First-principles data

At the GGA-PBEsol level, Zn₂Au₂Pd₅ [C2/m, monoclinic] shows a mean atomic volume of 15 Å³ per atom.

According to r²SCAN, HfFe₂F₈ [I4̄2m, tetragonal] has a mean atomic volume of 12 Å³ per atom.

At the r²SCAN level, Al₂GaIn₂As₅ [Imm2, orthorhombic] shows a mean atomic volume of 25 Å³ per atom.

At the GGA-PBEsol level, SnHf₃Cd₄O₁₂ [P1̄, triclinic] shows a mean atomic volume of 12 Å³ per atom.

At the SevenNet-0 (machine-learned potential) level, Au₁₀IrAg [P1̄, triclinic] shows a mean atomic volume of 18 Å³ per atom.

At the r²SCAN level, W₃Ta [Immm, orthorhombic] shows a mean atomic volume of 16 Å³ per atom.

At the GGA-PBEsol level, Sn₆AuPdSb₂ [C2, monoclinic] shows a mean atomic volume of 24 Å³ per atom.

At the rev-vdW-DF2 level, Sn₂Ge₂SeS₅ [P2₁, monoclinic] shows a mean atomic volume of 25 Å³ per atom.

According to HSE, Sn₃AuLi₂Sr₃ [R32, rhombohedral] has a mean atomic volume of 28 Å³ per atom.

According to GGA-PBEsol, Zn₄AgSr₅ [P4/mmm, tetragonal] has a mean atomic volume of 28 Å³ per atom.

According to MEAM (force field), Co4Pd [R-3m] has a mean atomic volume of 12 Å³ per atom.

According to PET-MAD-S 1.6 (machine-learned potential), PdMoV₂ [P4/nmm, tetragonal] has a mean atomic volume of 14 Å³ per atom.

According to HSE, Zn₂SiGeP₄ [I4̄, tetragonal] has a mean atomic volume of 20 Å³ per atom.

At the r²SCAN level, NaCl-type scandium monoarsenide shows a mean atomic volume of 21 Å³ per atom. In the lab, ScAs (Fm-3m) shows a volume of 20.39 Å³/atom (diffraction).

According to r²SCAN, Pd₃Ti₂ [Cmcm, orthorhombic] has a mean atomic volume of 15 Å³ per atom. Experiment gives it a volume of 15.33 Å³/atom (diffraction).

At the GGA-PBEsol level, Au₆HfMg₅ [C2/m, monoclinic] shows a mean atomic volume of 18 Å³ per atom.